Simulation summary

1. C40 VSi2 (P6422), (0001) surface, 4.2 Å film: DFT-r2SCAN E$_{vac}$ − E$_{F}$ 4.4 eV [measured: VSi2 (P6422): work function = 4.63 eV (photoemission in ultrahigh vacuum)]
2. Pb4TeS3 (Pm-3m): DFT-PBEsol polycrystalline shear modulus in the Voigt-Reuss-Hill approximation 31.50 GPa, modulus of elasticity (Hill average) 79.42 GPa, ν (Hill average) 0.261, isotropic aggregate V$_{P}$ 3.551 km/s, polycrystalline transverse sound velocity 2.020 km/s, Debye temperature Θ$_{D}$ from the average sound velocity 219.4 K
3. CuNiS$_{2}$ (P3m1, trigonal), Zn dopant on a Ni site (Zn$_\text{Ni}$) (site 3 of 3), 1 of 9 replaced: DFT-PBE electronic density of states near the Fermi level (within about 0.4 eV) 0.494 states/eV per atom
4. (10$\bar{1}$0)-oriented Ce$_{2}$ZrO$_{6}$ surface (P$\bar{3}$m1, trigonal), film thickness 6.6 Å: DFT-PBEsol valence band maximum below the vacuum level 5.8 eV
5. ordered In$_{0.5}$Al$_{0.5}$Sb (P$\bar{4}$m2, tetragonal), neutral In on the Al site (In$_\text{Al}$), 32 atoms per supercell: DFT-PBEsol mean outward relaxation of the nearest neighbours around the defect 0.120 Å, largest host-atom relaxation distance 0.120 Å
6. CoPtNiAl$_{3}$ (C2/m, monoclinic), Au dopant on a Pt site (Au$_\text{Pt}$), 1 of 4 replaced: DFT-PBE (remark: doubtful) net spin magnetisation per cell 2.039 Bohr magnetons
7. Ni$_{2}$In$_{3}$ (P$\bar{3}$m1, trigonal): DFT-PBEsol a 4.353 Å, cell length c 5.282 Å [measured: a = 4.39 Å (experimental value quoted from a crystallographic compilation)]
8. CoAl2 (P-3m1): DFT-PBEsol enthalpy of formation -0.2 eV/atom
9. GeSb$_{2}$Se$_{4}$ (R3m, rhombohedral): DFT (LDA) (remark: doubtful: the gap is so narrow that the bands may be inverted) electron effective mass m* 0.12 m_e
10. TaNbO$_{5}$ (Pm, monoclinic), P dopant on an O site (P$_\text{O}$) (site 5 of 5), 1 of 20 replaced: DFT-PBE a 3.862 Å, b lattice parameter 3.835 Å, cell length c 6.936 Å, mean dopant-site bond length (CN = 2) 2.561 Å, volumetric strain based on volume per atom 1.987 %
11. ordered Si$_{0.5}$Sn$_{0.25}$Ge$_{0.25}$ (P$\bar{4}$m2, tetragonal): DFT-r2SCAN largest normal-mode wavenumber at the simulation cell's Brillouin-zone center 386.9 1/cm, excess enthalpy over a mechanical mixture of F$\bar{4}$3m SiGe and F$\bar{4}$3m SiSn 40.28 meV/atom
12. aluminum trichloride, germanium replacing aluminum in a sheet, 25% Ge doping: HSE06+D3(BJ) valence band maximum below the vacuum level 6.9 eV
13. NbSb$_{5}$O$_{6}$ (I4/mmm, tetragonal): DFT-PBEsol enthalpy of formation -0.9 eV/atom
14. Li$_{2}$TaNbO$_{6}$ (R3, rhombohedral): DFT-PBE density ρ 5.873 g cm⁻³, average nearest-neighbor distance 1.940 Å, a 5.189 Å, cell length c 13.96 Å, mean interatomic distance between tantalum and its 6 nearest neighbouring atoms 2.013 Å, mean interatomic distance between niobium and its 6 nearest neighbouring atoms 2.012 Å
15. Ta$_{3}$Zr$_{2}$NbSn$_{2}$ (Pm, monoclinic): DFT-PBEsol V/N 19 Å3/atom
16. CuCo2S4 (I41/amd), neutral Cu vacancy, 28-atom cell, from the pure elements: PET-OMat-S (machine-learned potential) defect formation enthalpy ΔH$_{f}$ 1.3 eV
17. (11$\bar{2}$0)-oriented WC-type molybdenum mononitride surface, film thickness 10.0 Å: DFT-PBEsol E$_{vac}$ − E$_{F}$ 4.4 eV [measured: MoN (phase not stated): work function = 5.33 eV (capacitor top electrode material)]
18. SnS2 (Fd-3m): DFT (LDA) calculated largest energy gap near the Fermi level 0.955 eV, calculated energy of the lowest unoccupied state relative to the highest occupied state 0.955 eV [measured: SnS2 (2H polytype, hexagonal layered, P-3m1): band gap = 2.25 eV (single crystal, 300 K, FTIR optical absorption)]
19. Fe2SSe (P4mm), sheet, 2 layers: DFT-PBE (remark: doubtful) E$_{vac}$ − E$_{F}$ 4.3 eV
20. WSSe (Pm, monoclinic): DFT-r2SCAN (remark: doubtful: it includes the strain energy of another functional's geometry) enthalpy of formation -0.8 eV/atom
21. Sr$_{6}$MgCdIr$_{2}$O$_{12}$ (R32, rhombohedral): MACE-MPA-0 (machine-learned potential) compression modulus 104 GPa
22. ordered Cd$_{0.5}$Zn$_{0.5}$Se (P$\bar{4}$m2, tetragonal): DFT (LDA) calculated largest energy gap near the Fermi level 0.599 eV, calculated energy of the lowest unoccupied state relative to the highest occupied state 0.599 eV [measured: Cd0.5Zn0.5Se (alloy, F-43m): band gap = 2.1 eV (experimental value quoted from Adachi's 2009 compilation)]
23. (11$\bar{2}$0)-oriented Ga$_{2}$Al$_{2}$As$_{3}$Sb surface (R3m, rhombohedral), film thickness 10.4 Å: DFT-PBE calculated electronic band gap 0.7 eV
24. (11$\bar{2}$0)-oriented LiCoOSe surface (R3m, rhombohedral), film thickness 9.4 Å: DFT-PBEsol (remark: doubtful: the gap is so narrow that the bands may be crossed or inverted) calculated min. direct gap 0.066 eV